MgPt<sub>3</sub>Cu<sub>2</sub> in Cmmm
functional: r2SCAN meta-GGA
net spin moment: 0.00 μ_B/atom

ordered In<sub>0.25</sub>Ga<sub>0.25</sub>Al<sub>0.5</sub>Sb in I-42m
functional: DD-r²SCANH with spin-orbit coupling
computed E<sub>gap</sub>: 1.00 eV

AlN in Pm-3n
functional: r2SCAN meta-GGA
formation energy from the elements: -1.50 eV per atom
experiment: AlN (P63mc): formation enthalpy -318 kJ/mol (298 K, Kubaschewski thermochemical tables)

HfIn<sub>2</sub>SiTe in P4/nmm
functional: r²SCAN+rVV10
bulk modulus B: 59 GPa

Bi<sub>3</sub>SnTa<sub>3</sub>WO<sub>16</sub> in P-1
functional: r2SCAN meta-GGA
mean atomic volume: 13.9 Å3/atom

Cd<sub>5</sub>I<sub>8</sub> in P2/m
functional: r²SCAN+rVV10
mean atomic volume: 37.5 Å3/atom

Li<sub>47</sub>MoO<sub>23</sub>N in Pm
functional: r2SCAN meta-GGA
formation energy from the elements: -1.75 eV per atom

ScHfO<sub>3</sub>F in P2<sub>1</sub>/c
functional: r²SCAN+rVV10
formation energy from the elements: -4.00 eV per atom